The point defect Vac_S^{0} (site 6 of 7) in Mo3ReS7Te [P3m1] (36-atom cell, from the pure elements) was studied in PET-MAD-S 1.6 (machine-learned potential) (remark: doubtful: it includes the strain energy of another functional's geometry), where its formation energy equals 2.7 eV.
The (111) facet of cubic K2PtBr6 (11.5 Å film) was studied in SCAN, where its calculated smallest valence-to-conduction band gap at the same k-point equals 1.699 eV.
Within optB88-vdW, a (001) film of CoP (about 11 Å thick, with B for the outermost P) is found to have a work function Φ of 5.1 eV.
Within GGA-PBE, a (010) slab of Li-Ga compound Li2Ga (about 9 Å thick, with Cd for the outermost Li) is found to have a calculated band gap of 0.0 eV.
Cu5SbAsO10 [P1] was studied in r²SCAN, where its mean atomic volume equals 12 Å^3/atom.
Within SevenNet-0 (machine-learned potential), the point defect Hf_Zr in calcium zirconium oxide (CaZrO3) [P3m1] (under +2% of biaxial strain in the (0001) plane (on the ordered crystal's own axes), 1 in 6) is found to have a substitutional energy of -0.6 eV.
The point defect Ru_Fe in L12 Pt3Fe (25% Ru) was studied in GGA-PBEsol (remark: not the ground state; doubtful), where its electronic density of states near the Fermi level (within about 0.4 eV) equals 1.076 states/eV per atom, its near-EF spin polarization equals -18.52 %, its total spin moment ms of the cell equals 10.22 μB and its maximum site-projected spin moment equals 3.252 μB.
A sheet of SnSb2Te4 [R-3m] (2 layers) was studied in r²SCAN, where its ionization potential equals 4.7 eV.
Within GGA-PBE, hexagonal perovskite RbNiCl3 is found to have a Voigt–Reuss–Hill shear modulus of 4.43 GPa, an E_VRH of 12.17 GPa, an elastic constant C11 of 27.13 GPa, an elastic constant C12 of 9.61 GPa, an elastic constant C13 of 6.54 GPa and an elastic constant C33 of 49.76 GPa. When it is measured, the C11 is 37.1 GPa (295 K, Brillouin scattering) and the C33 is 54.2 GPa (at room temperature, by Brillouin scattering).
The point defect Vac_Ga^{0} (next to 4 Sb) in Ga3AsSb2 [I-4m2] (30-atom cell, from the pure elements) was studied in PBEsol+D3 (remark: doubtful: it includes the strain energy of another functional's geometry), where its formation energy equals 2.0 eV.
A (0001) film of Ti (about 12 Å thick) was studied in GGA-PBEsol, where its work function Φ equals 3.4 eV.
Within HSE06@PBE, a 2D form of 2H ε-GaSe (2 layers) is found to have an ionization potential of 5.8 eV. Measurements on GaSe (P-6m2) find an ionisation energy of 5.4 eV (ultraviolet photoemission in ultrahigh vacuum).